HfO$_4$Sn in P-4m2 was studied in HSE06 hybrid DFT, where its mean atomic volume equals 11.3 Å³/atom.

InLuSe$_4$Tl$_2$ in I-42m was studied in r2SCAN+rVV10, where its mass density equals 7.51 g/cm^3, its decomposition energy ΔE$_d$ (compound minus competing phases) equals 109 meV atom⁻¹ and its cohesion energy equals 3.84 eV/atom.

Within r2SCAN meta-GGA, NiO$_2$Rb$_5$ in Immm is found to have a mass density of 2.84 g/cm^3, a decomposition energy ΔE$_d$ (compound minus competing phases) of 118 meV atom⁻¹, a cohesion energy of 2.48 eV/atom and a density of states at the Fermi level of 0.26 per eV per atom.

RbScS2 in R-3m was studied in HSE06 hybrid DFT, where its mean atomic volume equals 24.3 Å³/atom. As measured, it has a volume of 23.98 Å³/atom (293 K, diffraction).